First-principles data

| Compound | Space group | Functional | Result | experiment |
|---|---|---|---|---|
| B1 RbI | - | PBEsol | calculated bandgap energy 3.78 eV | optical gap = 5.7 eV (lowest absorption peak) |
| BaPb₂P₂ | P-3m1 | PBEsol | mass per unit volume 6.897 g cm⁻³; mean distance to the closest neighbouring atom 2.860 Å; lattice parameter along the a axis 5.063 Å; unit-cell parameter c 6.656 Å; mean distance between the lead site and the 4 closest atoms 2.909 Å | - |